formula, space group, case, method, remark, result, experimental value
tetragonal Bi2OS2, P4/nmm, "+3% biaxial strain in the (001) plane, other dimensions held", HSE06+D3, -, computed band gap 1.34 eV, "Bi2OS2 (P4/nmm): optical gap 0.99 eV (from a Tauc plot that assumes a direct transition, at an unstated temperature, by diffuse reflectance, on a powder)"
NaK2Br3, I4/mmm, -, LDA, -, volume 29.8 Å³/atom, -
tetragonal Mg2Nb2Zr, I4/mmm, on the lattice of Mg2Hf2Zr, PET-OMAD-S (machine-learned potential), without LO-TO splitting, highest zone-center phonon frequency 185 cm-1, -
cubic MgCa3O4, P-43m, on the lattice of MgCd3O4, HSE06, without LO-TO splitting, highest zone-center phonon frequency 522 cm-1, -
orthorhombic LaEuPd6Au4, Immm, -, PBEsol, -, volume 18.8 Å³/atom, -
cubic trichromium silicide, Fm-3m, -1.6% uniaxial strain along [001], r2SCAN, doubtful, net magnetic moment 0.50 μB/atom, -
monoclinic In2Ga5Sb4As3, Cm, -, PET-OMAD-S (machine-learned potential), without LO-TO splitting, highest zone-center phonon frequency 238 cm-1, -
monoclinic RbLiZnS2, C2/c, +4.5% biaxial strain in the (100) plane, HISS, -, computed smallest direct gap 3.961 eV, -
orthorhombic Ru2CuAl3, Cmmm, -, HSE06, -, bulk modulus 190 GPa, -
hexagonal TiZn2, P-62m, -, PBEsol, -, shear modulus (Hill average) 70.03 GPa; Young's modulus (Hill average) 175.9 GPa; elastic constant C11 209.6 GPa; elastic constant C12 61.40 GPa; elastic constant C13 96.94 GPa; elastic constant C33 152.3 GPa, -
orthorhombic Cu2CdGeS2Se2, Fmm2, -2.4% biaxial strain in the (001) plane, HSE06, -, lattice constant a 7.768 Å; lattice constant b 7.830 Å; lattice constant c 11.21 Å; density 5.207 g/cm³; mean distance to the nearest neighbour 2.329 Å; shortest distance from S to its first shell of neighbours 2.253 Å, -
rhombohedral CdAl4P4Te, R3m, +2% uniaxial strain along [11-20], SevenNet-0 (machine-learned potential), -, "energy relative to the unstrained cell 2.167 meV/atom; uniaxial stress, positive in tension 1.528 GPa", -
tetragonal zinc indium selenide, P-42m, -, PET-OMAD-S (machine-learned potential), -, volume 26.6 Å³/atom, ZnIn2Se4 (I-4): volume 26.60 Å³/atom (diffraction)
tetragonal Ag2AuTlTiTe4, P-42m, -, PBEsol, -, elastic constant C44 -0.35 GPa, -
tetragonal V3Nb, P4/mmm, -, PBEsol, without LO-TO splitting, highest zone-center phonon frequency 269 cm-1, -
orthorhombic Ba2La2AgAuSe2Te4, Amm2, -, r2SCAN, -, hole mass (harmonic mean over directions) 0.357 m_e, -